Computed values

We ran r2SCAN meta-GGA on KPrMo2O8 [I-4] and found that its formation energy per atom is -2.6 eV atom⁻¹.
When Au$_2$Sn$_3$ [Pnma, orthorhombic] is calculated with r²SCAN+rVV10, the modulus of rigidity (G) is 26 GPa and the E is 70 GPa.
When a (0 0 1)-oriented Tm$_5$S$_7$ surface [C2/m, monoclinic] is calculated with r2SCAN meta-GGA, the r2SCAN E$_{ads}$(NH$_3$, molecular) is -1.33 eV.
We ran r²SCAN+D3 on Nb$_3$Te$_2$ [I4/mmm, tetragonal] and found that its atomic volume is 22 Å³ per atom.
When a (1 0 2)-oriented Ba$_2$CdTe$_3$ surface [Pnma, orthorhombic] is calculated with r²SCAN+rVV10, the surface energy is 0.6 J m-2.
We ran r²SCAN+rVV10 on SrYO [C2/m, monoclinic] and found that its atomic volume is 32 Å³ per atom.
We ran r²SCAN+rVV10 on a (1 1 4)-oriented Ga$_4$PbSb$_2$Te surface [I$\bar{4}$2m, tetragonal] and found that its surface energy is 0.6 J m-2.
We ran the study of a defect (r²SCAN, against HSE06's band edges) on a $\mathrm{Rh_{Ge}}$ center in pyrite-type GeN$_2$ and found that its defect formation energy E$_f$ (E$_F$ at midgap, most favorable chemical potentials) is -0.13 eV.
When the (001) surface of Pd13S2 [P-1] is calculated with RPBE, the work function φ is 4.8 eV.
When YPO4 (I41/amd) is measured, the volume is 11.87 Å³/atom (diffraction). We ran r2SCAN meta-GGA on monazite-type yttrium(III) phosphate and found that its atomic volume is 11 Å³ per atom.
We ran G0W0 from r²SCAN, before the exciton on LiAgF$_2$ [R$\bar{3}$m, rhombohedral] and found that its calculated G0W0 band gap without excitonic effects is 3.74 eV.
We ran r2SCAN meta-GGA on the (110) surface of W [Im-3m] and found that its r2SCAN E$_{ads}$(H$_2$O, molecular) is -0.63 eV.
We ran r²SCAN+rVV10 on sodium tetrafluoroantimonate(III) [P2$_1$/c, monoclinic] and found that its modulus of rigidity (G) is 10 GPa and its E is 26 GPa.
We ran r2SCAN meta-GGA on a (1 0 0)-oriented Cu$_2$ZnGeTe$_2$S$_2$ surface [C2, monoclinic] and found that its surface energy is 0.4 J m-2.
We ran the study of a defect (r²SCAN+rVV10, against HSE06's band edges) on a $\mathrm{Br_{Se}}$ center in Cd$_3$Te$_2$Se [Cc, monoclinic] and found that its defect formation energy E$_f$ (E$_F$ at midgap, most favorable chemical potentials) is 0.08 eV.
When a (1 1 0)-oriented Fe$_5$Si$_2$B surface [I4/mcm, tetragonal] is calculated with r2SCAN meta-GGA, the surface energy is 2.2 J m-2.
When Bi$_8$Mg$_{16}$ZnO$_{36}$ [P1, triclinic] (nonmagnetic calculation) is calculated with r2SCAN meta-GGA, the mass density is 6.37 g/cm^3 and the cohesive energy is 4.46 eV atom⁻¹.
When wolframite-type manganese(II) molybdate is calculated with r²SCAN+U (on a learned potential's structures, which DFT didn't relax again where its forces were small, with any size correction from that potential's own relaxations), the hydrogen interstitial migration energy along the most favorable pathway is 0.809 eV.
When a neutral Cu vacancy in CuBe2GaTe4 [I-4] is calculated with r2SCAN meta-GGA, the change in total supercell magnetisation on introducing a vacancy is 0.00 μB.
We ran r2SCAN meta-GGA on TlZr3N [Pm-3m, no. 221] (no spin) and found that its formation energy per atom is -0.8 eV atom⁻¹.
When hexagonal cadmium(II) telluride is calculated with HSE06 hybrid DFT, the HSE06 hole complexity factor is 0.9, the HSE06 hole effective mass along the lightest direction is 0.53 m0, the maximum effective mass of holes over all directions with the HSE06 hybrid functional is 0.84 m0, the minimum same-k energy spacing between the topmost valence band and the next near the valence band maximum in HSE06 is 0.04 eV, the assured valence-band Fermi surface complexity factor N$_v$*K* from HSE06 is 0.9 and the assured m*$_{DOS}$,h (HSE06) is 0.57 m0.
When Sr$_3$Ga$_2$O$_6$ [R$\bar{3}$c, rhombohedral] is calculated with HSE06 hybrid DFT, the calculated smallest direct gap is 5.00 eV.
When monazite-type bismuth orthoarsenate is calculated with r2SCAN meta-GGA, the bulk elastic modulus is 87 GPa.
We ran r2SCAN meta-GGA on a neutral $\mathrm{Vac_{Al}}$ center in ordered In$_{0.75}$Al$_{0.25}$N [Pmn2$_1$, orthorhombic] (remark: unsure) and found that its change in total supercell magnetisation on introducing a vacancy is 0.00 μB.
We ran DFT (PBEsol) on the (212) surface of Nb12InSn3 [Pmmm] and found that its surface energy is 2.1 J m-2.
We ran HSE06+D3 on chalcopyrite silver thioaluminate [I$\bar{4}$2d, tetragonal] and found that its magnetic moment per atom is 0.0 Bohr magnetons per atom.
We ran HSE06 hybrid DFT on Sr$_{16}$ZrSn$_{15}$O$_{48}$ [I4/m, tetragonal] and found that its formation energy per atom is -2.3 eV atom⁻¹.
When Pr$_{15}$InI$_{16}$O$_{80}$ [C2, monoclinic] is calculated with r2SCAN meta-GGA (remark: 4f moments left out), the magnetic moment per atom is 0.0 Bohr magnetons per atom.
We ran HSE06 hybrid DFT on ZnInAsSe [Pmn2$_1$, orthorhombic] and found that its calculated smallest direct gap is 1.09 eV.
When a (1 1 0)-oriented Cs$_3$SbI surface [C2/m, monoclinic] (slab: large) is calculated with the study of adsorption in HSE06+D4 (starting from r²SCAN+rVV10's structures), the adsorption energy E$_{ads}$ of CO calculated using HSE06 with the D4 dispersion correction is -0.43 eV.
We ran the study of a defect (r²SCAN+rVV10, against HSE06's band edges) on interstitial H in Bi3Te2S [P-3m1] and found that its defect formation energy E$_f$ (E$_F$ at midgap, most favorable chemical potentials) is 0.86 eV.
Experiment gives LiMnO2 (Pmmn) a formation enthalpy of -839.4 kJ/mol (powder, 300 K). When orthorhombic lithium manganese dioxide is calculated with r²SCAN+U, the formation energy per atom is -2.2 eV atom⁻¹.